PBEsol+D3(BJ) run on SnO2(100) surface (I4/m), slab thickness = 10.7 Å finished: E_vac − E_VBM = 7.17 eV; vs experiment: SnO2 (rutile, P42/mnm): ionisation energy 8.5 eV
WC run on MoSeTe (R3m), 2D sheet, 1L nanosheet (remark: doubtful) finished: E_vac − E_VBM = 4.82 eV
r2SCAN run on Li2PdO2 (Immm), (010) surface, 3.8 Å film finished: E_vac − E_VBM = 3.95 eV
PBEsol run on CuPt-ordered GaAlAs2 (R3m), (11-20) surface, 12.1 Å film finished: E_vac − E_VBM = 5.15 eV
PBEsol run on GeSi2(11-20) surface (P3m1), 7.9 Å layer with hydrogen surface passivation finished: E_vac − E_VBM = 4.59 eV
PBEsol run on CdHg2Te3(11-20) surface (P3m1), slab thickness = 9.2 Å finished: E_vac − E_VBM = 5.02 eV
PBE run on BAs (P63/mmc), 2D sheet, 3L finished: E_vac − E_VBM = 4.83 eV
PBEsol run on TiGeO4(001) surface (P-421m), slab thickness = 11.8 Å finished: E_vac − E_VBM = 5.91 eV
PBEsol run on stishovite (SiO2) (P42/mnm), (100) surface, slab thickness = 8.5 Å finished: E_vac − E_VBM = 8.63 eV; vs experiment: SiO2 (amorphous): ionisation energy 9.4 eV
PBEsol run on CaHF(110) surface (F-43m), slab thickness = 9.5 Å finished: E_vac − E_VBM = 4.77 eV
HSE06@PBE run on GaSe, sheet finished: E_vac − E_VBM = 5.94 eV
HSE06@PBE run on ilmenite LiNbO3(10-11) surface, slab thickness = 4.3 Å finished: E_vac − E_VBM = 8.29 eV
HSE06@PBE run on HfSSe (P21/m), 2D sheet, 2L finished: E_vac − E_VBM = 6.31 eV
HSE06 run on ordered Mg0.5Cd0.5S0.5Te0.5(11-20) surface (R3m), slab thickness = 6.5 Å finished: E_vac − E_VBM = 6.28 eV
PBEsol run on ordered Ga0.4Al0.6Sb(11-20) surface (Cm), slab thickness = 4.3 Å finished: E_vac − E_VBM = 5.04 eV
r²SCAN+rVV10 run on GeBiSbTe4 (R3m), sheet, 2 layers (remark: doubtful) finished: E_vac − E_VBM = 4.73 eV
PBE run on ordered InP0.8As0.2(100) surface (Imm2), slab thickness = 8.5 Å finished: E_vac − E_VBM = 5.16 eV
HSE06@PBE run on Lu2S3(0001) surface (R-3c), slab thickness = 9.0 Å finished: E_vac − E_VBM = 7.81 eV
PBE+D4 run on ordered GaTe0.5Se0.5 (P-3m1), 2D sheet, 3L (remark: doubtful) finished: E_vac − E_VBM = 4.83 eV
RPBE run on chalcopyrite CuGaSe2(110) surface (I-42d), slab thickness = 8.0 Å finished: E_vac − E_VBM = 5.06 eV
PBEsol run on W4Te5Se3, sheet (remark: doubtful) finished: E_vac − E_VBM = 4.76 eV
HSE06@PBE run on ordered Mg0.5Cd0.25Zn0.25O(010) surface (Amm2), slab thickness = 16.0 Å finished: E_vac − E_VBM = 7.04 eV
PBE run on GeSiCSn (P3m1), (11-20) surface, 3.7 Å film finished: E_vac − E_VBM = 4.73 eV
r2SCAN run on La2ScAlO6 (R-3), (11-20) surface, 8.3 Å film finished: E_vac − E_VBM = 6.11 eV
PBE0@PBE run on ordered In0.5Al0.5N(110) surface (I-42d), slab thickness = 10.1 Å finished: E_vac − E_VBM = 6.51 eV
r2SCAN run on 4H-Ge(0001) surface, 6.7 Å layer with hydrogen surface passivation finished: E_vac − E_VBM = 4.79 eV
PBE+D3 run on Cd2AsCl(11-20) surface (P3m1), slab thickness = 6.6 Å finished: E_vac − E_VBM = 5.23 eV
r2SCAN run on In2GaAs3(11-20) surface (P3m1), slab thickness = 10.7 Å finished: E_vac − E_VBM = 5.12 eV
r²SCAN+D3(BJ) run on Bi2Te3 (R-3m), sheet, 1 layer finished: E_vac − E_VBM = 5.58 eV; vs experiment: Bi2Te3 (R-3m): ionisation energy 5.3 eV (photoemission threshold)
PBE run on ordered Ge0.5Si0.5O2(110) surface (C2221), slab thickness = 10.2 Å finished: E_vac − E_VBM = 8.36 eV
PBEsol run on SiHfO4(100) surface (P4/nbm), slab thickness = 7.5 Å finished: E_vac − E_VBM = 7.54 eV
PBE+D3(BJ) run on BiSbTe3 (P21/m), 2D sheet, 2L finished: E_vac − E_VBM = 4.81 eV